formula; space group; case; method; remark; result; experiment
AlLa2O6Ru; P4/mmm, #123; at 16 gigapascals; LDA; -; dilatation ΔV/V -5.958 %; -
FeO3Rh; Pnma, #62; -; r2SCAN; -; magnetization M 0.0 μB/atom; -
Co2AlNi; P-6m2; -; MACE-MPA-0 (machine-learned potential); -; lowest Γ-point phonon frequency excluding acoustic modes (imaginary reported as negative) 105.9 cm^-1; -
GeHfSiV; Pm, #6; fixed HfTiSiGe cell; LDA; -; DOS near E_F (about ±0.4 eV) 0.900 states/eV per atom; -
Ge4S2SeTe; Pm, #6; -1% (001) biaxial strain; HSE06@PBE; doubtful: the step to a band edge, which was taken from another method's bands, may not hold here; calculated energy gap 0.4 eV; -
Mg2O5Zn3; I-4m2, #119; uniaxially strained by +0.75% along [001]; PBEsol; doubtful: the differences between the cells may be largely numerical noise or rounding; hole effective mass (harmonic mean over directions) 0.872 m_e; -
CNb2Si; Pmmn, #59; fixed Zr2CSi cell; r2SCAN; -; "mean nearest-neighbour distance 2.323 Å; average distance from the Nb site to its first coordination shell 2.450 Å"; -
Y2Sc2AlN5; R3m; -; SevenNet-l3i5 (machine-learned potential); -; formation energy per atom -1.6 eV atom⁻¹; -
BaYbPCl; R3m; -; PBE; -; electron effective mass 0.48 m_e; -
Co3Fe4; R-3m, #166; at 2.5 gigapascals; PBE; -; volume per atom 11 Å³ per atom; -
rutile HfO2; -; +1.2% (001) biaxial strain; PBE; -; calculated direct band gap 3.819 eV; unstrained HfO2 (monoclinic, P21/c): smallest direct gap = 5.61 eV (powder, 300 K, diffuse reflectance)
GeSi3Sn2; Imm2, #44; -; r2SCAN; -; formation energy per atom 0.1 eV atom⁻¹; -
K2In2V2O7; P1; -; PBE+U; -; calculated k-mesh bandgap (can be wider than the actual bandgap, values under 0.1 eV given as 0) 0.84 eV; -
beta-quartz GeO2; -; -; HSEsol; -; calculated direct band gap 5.208 eV; GeO2 (rutile, P42/mnm): band gap = 4.6 eV
In2Ga3AlN6; P3m1; -; SevenNet-0 (machine-learned potential); -; lowest Γ-point phonon frequency excluding acoustic modes (imaginary reported as negative) 56.14 cm^-1; -
Y3Sn6N11; P4bm; on the lattice of Y3Ge6N11; PBEsol; -; "mean nearest-neighbour distance 2.020 Å; ⟨d⟩ from the Sn site to its 4 NNs 1.998 Å"; -